With LDA+U, we obtain for CrLiO2 (#12) (ε_biax = +1.5% in the (001) plane) a net spin moment of 0.00 Bohr magnetons per atom.

With DFT (PBEsol), we obtain for Fe2SrBaO6 (#123) (applied [001]–[100] shear of +6.75%) a net spin moment of 0.72 Bohr magnetons per atom.

With r2SCAN meta-GGA, we obtain for Ga9Mn3Y (#12) (ε_[001] = -1.5%, uniaxial) a net spin moment of 0.66 Bohr magnetons per atom.

Calculations on BaIrF6 (R-3m) (+3% uniaxial strain along [11-20], other dimensions held) with r2SCAN meta-GGA yield a net spin moment of 0.12 Bohr magnetons per atom.

Calculations on PtVS4 (#8) (moments aligned ↑↑↓) with rev-vdW-DF2 yield a net spin moment of 0.05 Bohr magnetons per atom.

With HSE06 hybrid DFT, we obtain for Pd3CoFe4 (#123) (remark: doubtful: it relaxed to a cell whose proportions differ from the given one's by over 8%) a net spin moment of 2.06 Bohr magnetons per atom.

Calculations on CuNpSbO (#129) with HSE06 hybrid DFT yield a net spin moment of 0.81 Bohr magnetons per atom.

With HSE06 hybrid DFT, we obtain for Co2B (#140) (under an applied pressure of 7.5 GPa) a net spin moment of 0.97 Bohr magnetons per atom. In the lab, Co2B (Al2Cu type, I4/mcm) at ambient pressure shows a saturation moment per atom of 0.507 μB (bulk magnetic measurements).

Calculations on MnPt4Fe5 (#123) with r2SCAN meta-GGA yield a net spin moment of 1.99 Bohr magnetons per atom.

Calculations on Cr2BiTe6 (P-31m) (spins alternating (0001) planes) with HLE17 yield a net spin moment of 0.00 Bohr magnetons per atom.

With DFT (PBEsol), we obtain for Co21NiPt2 (Immm) (at 6 GPa) a net spin moment of 1.47 Bohr magnetons per atom.

With r²SCAN+SOC, we obtain for PtCoTi4 (#123) a net spin moment of 0.10 Bohr magnetons per atom.

Calculations on PdFe (#221) with SCAN (remark: not the ground state) yield a net spin moment of 1.77 Bohr magnetons per atom. In the lab, Fe0.5Pd0.5 (alloy, Fm-3m) shows a saturation moment per atom of 1.604 μB.

With r²SCAN-L, we obtain for In2AuNi5 (#139) (lattice fixed to that of CoNi5In2) a net spin moment of 0.08 Bohr magnetons per atom.

Calculations on Al5Ni2PtCo2 (#107) with DFT (PBEsol) yield a net spin moment of 0.01 Bohr magnetons per atom.

Calculations on CoPt2TiGe2 (#187) with HSE06 hybrid DFT yield a net spin moment of 0.34 Bohr magnetons per atom.